Cu2InSe2S(010) surface (No. 9), 11.7 Å slab
functional: r2SCAN
average nearest-neighbor distance: 2.324 Å
film thickness t from the outermost nuclear positions: 10.17 Å
shortest interatomic contact: 2.187 Å

InMnVF6 (No. 149), F_i^{0} center, 27-atom host supercell
functional: PBE0
remark: doubtful
calculated widest gap in the density of states around E_F: 1.974 eV

BaAu2Sn2 (No. 129)
functional: r2SCAN
remark: doubtful
density of states within about 0.2 eV of the Fermi energy: 0.466 states/eV per atom

YTaN2O(100) surface (No. 62), 5.7 Å slab
functional: PBEsol
electron affinity (EA): 2.75 eV

ordered Mg1.5Zn0.5SnO4 (No. 44), V_Sn^{0} center, 28 atoms per supercell, pure elements as reference
functional: r2SCAN
formation energy: 10.89 eV

V3C2 (No. 127)
functional: r2SCAN
ρ: 6.368 g/cm^3
average nearest-neighbor distance: 2.134 Å
lattice parameter a: 5.621 Å
unit cell dimension c: 2.919 Å
mean separation ⟨d⟩ between vanadium and its 4 closest neighbors: 2.175 Å

SrPtAs (No. 187)
functional: HSE06
calculated E_gap: 0.00 eV
experimental value: SrPtAs (P63/mmc): band gap = 0 eV (a metal, no gap)

ordered Mg0.375Cd0.25Zn0.375Se (No. 6), Hg_Zn center (site 2 of 3), site fraction 1/6
functional: r2SCAN+D3(BJ)-ATM
ΔE_sub: 1.07 eV

YRe4Si2(001) surface (No. 136), 6.2 Å slab
functional: HSE12s
WF: 4.73 eV

CoPt2Ni3 (P-3m1)
functional: HSE12s
remark: doubtful: the run may have ended in a false, metastable or unconverged electronic or spin state
net magnetic moment μ: 0.91 μB/atom

Y4SnBi2 (No. 122), Al_Sn center, site fraction 1/4
functional: r2SCAN
density of states within about 0.4 eV of the Fermi energy: 0.830 states/eV per atom

Cs3PtH5 (No. 127), Au_Pt center, site fraction 1/4
functional: PBEsol
ΔE_sub: 1.91 eV